Calculations on tetragonal lead titanate ((110) biaxial strain, ε = -1.2%) with PBE yield a calculated band gap of 1.93 eV.

With RPBE, we obtain for TiW [Pm-3m] (+2.4% uniaxial strain along [111], other dimensions held) a calculated band gap of 0.00 eV.

Measurements on InS (orthorhombic, Pnnm) at ambient pressure find a band gap of 2.07 eV (4.2 K). Calculations on InS [I4/mcm] (at 2 GPa) with LDA yield a calculated band gap of 0.00 eV.

With HSEsol, we obtain for AlGa₂Sc₃N₆ [Cm] (at 4 gigapascals) a calculated band gap of 3.24 eV.

Calculations on Zr3Si3N8 [R3] with rev-vdW-DF2 yield a calculated band gap of 2.42 eV.

With rev-vdW-DF2, we obtain for Hf2ZrSe6 [P-3m1] (+1.6% biaxial strain in the (0001) plane, other dimensions held) a calculated band gap of 0.43 eV.

With r²SCAN, we obtain for 4H-germanium a calculated band gap of 0.27 eV.

Calculations on B2 IrAl [Pm-3m] (at 2 GPa) with PBE yield a calculated band gap of 0.00 eV.

Calculations on Ge₂SbAsTe₅ [P3m1] (biaxially strained by +1.6% in the (0001) plane, cell otherwise fixed) with HSE06@PBE yield a calculated band gap of 0.46 eV.

With r²SCAN, we obtain for Co₂RuNb [Pmm2] (uniaxial strain ε = +1% along [100]) a calculated band gap of 0.00 eV.

With PBEsol, we obtain for Al₃Cd₅ [Amm2] ((001) biaxial strain, ε = -0.5%) a calculated band gap of 0.00 eV.

As measured, unstrained ZnSnP2 (I-42d) has a band gap of 1.67 eV (295 K, band-to-band photoluminescence). Calculations on zinc tin phosphide [I-42d] (in the ZnGeP₂ lattice) with r²SCAN yield a calculated band gap of 1.19 eV.

Calculations on Ge5SiN8 [Pm] (+0.75% uniaxial strain along [010]) with BLYP+D3 yield a calculated band gap of 2.19 eV.

Calculations on Ga₆PAs₅ [Cm] ((001) biaxial strain, ε = -1.5%) with HSE06@PBE yield a calculated band gap of 1.26 eV.

In the lab, Mg0.5Zn0.5O (alloy) shows a band gap of 4.5 eV (film). With PBE0@PBE, we obtain for ZnMgO₂ [C2/c] a calculated band gap of 4.54 eV.

As measured, Mo0.5Ru0.5 (alloy) has a band gap of 0 eV (a metal, no gap). With rSCAN, we obtain for MoRu [P-3m1] a calculated band gap of 0.00 eV.

With SCAN, we obtain for TiRuPb₂O₆ [I4/m] a calculated band gap of 0.00 eV.

Measurements on LaScO3 (Pnma) find a band gap of 6.0 eV (onset of optical conductivity). Calculations on lanthanum scandate [P3m1] with GW (G0W0@PBEsol) yield a calculated band gap of 5.45 eV.

Experimentally, MoSSe (P3m1) has an optical gap of 1.68 eV (film, 1 layer, photoluminescence). With LDA, we obtain for MoSSe [P-3m1] a calculated band gap of 0.46 eV.

With PBE, we obtain for Rh₆ScC₂S₂ [Pm] a calculated band gap of 0.00 eV.

Measurements on ZnAg2GeS4 (phase not stated) find a band gap of 2.5 eV (powder). Calculations on kesterite ZnAg₂GeS₄ [I-4] with PBE0@PBE yield a calculated band gap of 2.72 eV.

With HSEsol, we obtain for orthorhombic silicon disulfide a calculated band gap of 3.65 eV.

With LDA, we obtain for Ta2Nb2AsBi3 [C2] (+1% biaxial strain in the (001) plane) a calculated band gap of 0.00 eV.

As measured, LiBr (Fm-3m) at ambient pressure has an optical gap of 7.2 eV (lowest absorption peak). Calculations on rock-salt LiBr [Fm-3m] (at 1 GPa) with GW (G0W0@PBE) yield a calculated band gap of 7.31 eV.